Simulation summary

| Formula | Symmetry | System | Functional | Remark | m_e* [m_0] | observed |
|---|---|---|---|---|---|---|
| Li4Sc3InTe8 | C2/m | - | HISS+SOC | - | 0.23 | - |
| MgV2O5 | Cmcm | - | r²SCAN | - | 2.71 | - |
| PbMn2Cl6 | P-31m | -1% uniaxial strain along [0001] | GGA-PBEsol | - | 1.25 | - |
| C16H16N2S4 | P-1 | - | HISS | doubtful | 3.57 | - |
| wurtzite ZnS | #186 | +2.4% shear strain between [1-100] and [11-20] | TASK | - | 0.24 | unstrained ZnS (P63mc): electron mass 0.28 m_e (experimental value quoted from Madelung's 1992 compilation) |
| MgGeAs2 | I-42d | at 0.5 GPa | r²SCAN | - | 0.11 | - |
| Cu2ZnTiS4 | #31 | - | r²SCAN | - | 1.67 | - |
| As2SeSBr2 | #6 | - | r2SCAN+D3(BJ) | - | 0.43 | - |
| Ga2AlPSe3 | #8 | on the lattice of Ga2AlAsSe3 | r²SCAN | - | 0.15 | - |
| C20H14S2 | #14 | at 1 GPa | r2SCAN+D3(BJ) | - | 1.77 | - |
| Li2SnF6 | #150 | -1% biaxial strain in the (10-10) plane | HSE | doubtful: the cell isn't fully relaxed | 0.75 | - |
| Sr10N4SeS3 | #1 | - | rev-vdW-DF2 | - | 0.26 | - |
| KLiCrO4 | #82 | +2% biaxial strain in the (001) plane, other dimensions held | r2SCAN+rVV10 | - | 4.18 | - |
| NaHg2GaS4 | I-42m | - | revTPSS | - | 0.13 | - |
| PbSrBiSbO6 | #216 | - | MS-PBEl | - | 0.31 | - |
| Li4Nb4SO7 | #8 | +1.5% biaxial strain in the (001) plane | r²SCAN | doubtful | 2.65 | - |
| Br3F | #36 | at 4 GPa | HSE06+D3 | - | 0.49 | - |
| SrAg2S2 | #139 | - | rMGGAC | - | 0.24 | - |
| C10H12O8 | #2 | at 4 GPa | rVV10 | doubtful: the cell isn't fully relaxed | 3.71 | - |
| Se2S | #4 | at 4 GPa | GLLB-SC | - | 0.31 | - |
| Mg2AgGaTe3Se | Cm | - | GGA-PBEsol | - | 0.12 | - |
| MgZn3Se4 | Cm | - | vdW-DF | - | 0.13 | - |
| 2H delafossite YCuO2 | - | +2.4% biaxial strain in the (10-10) plane, other dimensions held | GGA-PBEsol | - | 0.70 | - |
| Rb2KAg3Bi2 | #166 | - | r²SCAN | doubtful | 0.31 | - |